Simulation summary

Crystal	Symmetry	Theory	Formation energy from the elements [eV/atom]	lab value
AlPt2Y	Pnma	DFT-PBE	-1.16	-
CaBe2Ge2-type Ir2LaSi2	-	DFT-r2SCAN	-1.10	-
EuB2O3F2	P63cm	DFT-r2SCAN	-3.13	-
PaTl3Se4	P2/c	r2SCAN+rVV10	-0.96	-
BeIrHf	Pnma	DFT-r2SCAN	-0.83	-
GaOs6B3	P63/mmc	DFT-r2SCAN	-0.13	-
KBaCo2O5	Cm	r2SCAN+U	-1.63	-
Tl2TeI6	P4/mnc	r2SCAN+rVV10	-0.40	-
NbLuBa2O6	I4/m	DFT-r2SCAN	-3.41	-
Bi2Pb5O8	P1	r2SCAN+rVV10	-1.22	-
TiCu4Te4	R3m	DFT-r2SCAN	-0.35	-
Be2H(NH2)Br2	C2	r2SCAN+rVV10	-0.75	-
2H-MoS2	P63/mmc	r2SCAN+rVV10	-0.99	formation enthalpy = -276 kJ/mol
Bi2SnFr4Te	Cm	r2SCAN+rVV10	-0.51	-
MgLi2GeO4	Pmn21	DFT-PBE	-2.17	-
MnKH3	Pm-3m	DFT-r2SCAN	-0.18	-
ordered BaFe2As0.5P1.5	Amm2	DFT-r2SCAN	-0.78	-
La2BaO4	Cc	r2SCAN+rVV10	-3.42	-
ScTaFe4	F-43m	DFT-r2SCAN	-0.12	-
InAgTb	P63/mmc	DFT-r2SCAN	-0.49	-
Na2OsTaO6	P21/c	r2SCAN+rVV10	-2.20	-
VTaSr2O6	I4/m	r2SCAN+U	-3.25	-
Ti2Si	Pnma	DFT-PBE	-0.62	-
In3Yb2Li	P3m1	DFT-r2SCAN	-0.46	-